Task: estimate the DFT-r2SCAN result for orthorhombic Al6P5As (#21) (+2.4% strain applied along the [010] axis).
Answer: volume per atom 21.0 Å³ per atom

Q: What does DFT-HSE06 give for stannite SnHgCu2Se4 (#121) (+1.5% [110] uniaxial strain, lateral dimensions fixed)?
A: The theoretical energy band gap is 0.28 eV.
Measurements on unstrained SnHgCu2Se4 (stannite, I-42m) find a band gap of 0.17 eV (300 K, direct).

Q: What does MACE-MPA-0 (machine-learned potential) give for Ba2CaNbO6 (C2/m) (remark: without LO-TO splitting)?
A: The maximum zone-center phonon frequency (no LO-TO splitting) is 681 1/cm.

Q: What does DFT-r2SCAN give for MgCdZn4S6 (Pmm2)?
A: The directionally averaged hole effective mass (harmonic mean) is 0.524 m₀.

Task: estimate the SCAN+rVV10 result for L12 Pd3V (remark: not the ground state; doubtful).
Answer: magnetic moment per atom 0.32 μ_B/atom

Q: What does DFT (LDA) give for cubic MgS (#216)?
A: The volume per atom is 21.9 Å³ per atom.
In experiments on MgS (Fm-3m), the volume is 17.61 Å³/atom (diffraction).

Task: estimate the DFT (LDA) result for Ti4PAsBiSb (P2/m) (-1.5% biaxial strain in the (001) plane).
Answer: density of states N(E) averaged over approximately EF ± 0.2 eV 0.680 states/eV per atom

Q: What does DFT-r2SCAN give for trigonal ZnMgS2 (#156) (+1% strain applied along the [1-100] axis)?
A: The volume per atom is 21.2 Å³ per atom.

Task: estimate the PBEsol+D3(BJ) result for CsSnF2Br (Cm) (-0.75% uniaxial strain along [010]).
Answer: volume per atom 27.0 Å³ per atom

Q: What does r2SCAN+SOC give for LiAgGa2S4 (I-4)?
A: The ΔHf is -0.93 eV/atom.

Q: What does DFT-HSE06 give for tetragonal Cs2SeF2Cl4 (#139) (+2.25% [110] uniaxial strain, lateral dimensions fixed)?
A: The lowest q = 0 optical phonon frequency ν_opt (minus sign if imaginary) is -29.10 1/cm.

Task: estimate the EAM (force field) result for tetragonal Mo7W (#139).
Answer: elastic constant C44 118.2 GPa, Voigt-Reuss-Hill Poisson ratio ν_VRH 0.302, speed of sound (longitudinal, polycrystalline) 6.312 km/s, polycrystalline transverse sound velocity 3.364 km/s and elastic Debye temperature θD 447.0 K

Task: estimate the DFT-r2SCAN result for rhombohedral AgScSeTe (#166).
Answer: theoretical minimum direct band gap 1.486 eV

Task: estimate the DFT-PBEsol result for hexagonal VMoSe4 (#187) (in the unit cell of MoVS4).
Answer: magnetic moment per atom 0.12 μ_B/atom

Q: What does GAM give for AgAsO3 (C2/m)?
A: The conduction-band effective mass is 0.26 m₀.

Task: estimate the DFT (LDA) result for monoclinic Ti4SiGe3 (#8).
Answer: ΔHf -0.71 eV/atom